Calculated properties

- IrOsO4 (space group #65): r²SCAN largest atomic moment 0.25 μB, magnetisation 0.00 T, size of the spin polarisation at Fermi level 0.0 %, lead of parallel spins over the best other order -9.7 meV per magnetic atom
- FeN (space group #216): HSE volume 11 Å³ per atom [experiment: volume 9.99 Å³/atom (diffraction)]